Within MS0, GeSSe5Sn2 [P3m1] (remark: doubtful: it includes the strain energy of another functional's geometry) is found to have an energy of formation of -0.2 eV/atom.
Within PBEsol, Ag4SbSn [P4/mmm] is found to have a lowest optical phonon at the zone centre (negative if imaginary) of 47.96 cm⁻¹.
Al2BGaN4 [I-42m] (under biaxial strain of -1% in the (001) plane) was studied in r2SCAN, where its strain normal to the (001) plane equals 0.945 %.
Ga2HfPd [P4/mmm] was studied in SCAN (remark: doubtful: it includes the strain energy of another functional's geometry), where its energy of formation equals -0.6 eV/atom.
AsIn2P [P21/m] was studied in sX-LDA, where its calculated smallest direct gap equals 0.543 eV.
Within PBEsol, MgSSeZn [R3m] (pressurized to 1.5 GPa) is found to have a lowest optical phonon at the zone centre (negative if imaginary) of 36.31 cm⁻¹, a mean electronic relative permittivity of 5.559, a long-wavelength refractive index (mean over directions) of 2.358 and a birefringence (extraordinary less ordinary index) of -0.051.
WC-type ruthenium monoboride (under biaxial strain of -1% in the (10-10) plane) was studied in PBEsol, where its volume equals 10 Å³/atom.
Within PBEsol, ZnCo3Al2 [P4/mmm] is found to have a density of states within about 0.2 eV of the Fermi level of 0.369 states/eV per atom, a shear modulus (Hill average) of 117.1 GPa, a Young's modulus (Hill average) of 291.9 GPa, an elastic constant C11 of 302.3 GPa, an elastic constant C12 of 136.1 GPa and an elastic constant C13 of 139.4 GPa.
GaN5Sc4 [Immm] was studied in r2SCAN, where its hole mass (harmonic mean over directions) equals 0.425 m_e.
NiPdPt8 [P4/m] (under biaxial strain of -1.6% in the (001) plane) was studied in HSEsol, where its density of states within about 0.2 eV of the Fermi level equals 0.532 states/eV per atom, its spin polarisation near the Fermi level equals -29.62 % and its largest spin moment on one atom equals 1.390 μB.
Within HSE06, GaInLu2N4 [Amm2] (remark: without LO-TO splitting) is found to have a top optical phonon of 623 cm-1.
Within PET-OMat-S (machine-learned potential), AgS4Sn2Y [P2/m] is found to have a shear modulus (Hill average) of 25.94 GPa, a Young's modulus (Hill average) of 67.93 GPa, a Poisson's ratio (Hill average) of 0.309, a longitudinal speed of sound in a polycrystal of 4.337 km/s, a transverse speed of sound in a polycrystal of 2.279 km/s and an elastic Debye temperature of 265.4 K.
Within PBEsol, HgMoO4 (mercury(II) molybdate) [C2/c] (remark: without LO-TO splitting) is found to have a top optical phonon of 911 cm-1.
wurtzite GaP [P63mc] (+2.4% biaxial strain in the (10-10) plane) was studied in SCAN0, where its calculated smallest direct gap equals 2.982 eV. In experiments on GaP (P63mc), the band gap is 2.19 eV (nanostructure, film, 10 K, photoluminescence excitation).
Within PBEsol, Ge3SiTa2 [C2] is found to have a lowest optical phonon at the zone centre (negative if imaginary) of 103.2 cm⁻¹, an electron-phonon coupling constant λ of 0.572 and an electrons' mean free path at 300 K of 5.533 nm.
Al3Ca2Cu [R-3m] was studied in MACE-MPA-0 (machine-learned potential), where its elastic constant C44 equals 38.41 GPa, its Poisson's ratio (Hill average) equals 0.225, its longitudinal speed of sound in a polycrystal equals 6.114 km/s, its transverse speed of sound in a polycrystal equals 3.644 km/s and its elastic Debye temperature equals 440.4 K.